Calculated properties

With PET-MAD-S 1.6 (machine-learned potential), we obtain for SrCaGe [P-62m] a volume of 30.5 Å³/atom. Experiment gives SrCaGe (Pnma) a volume of 30.77 Å³/atom (diffraction).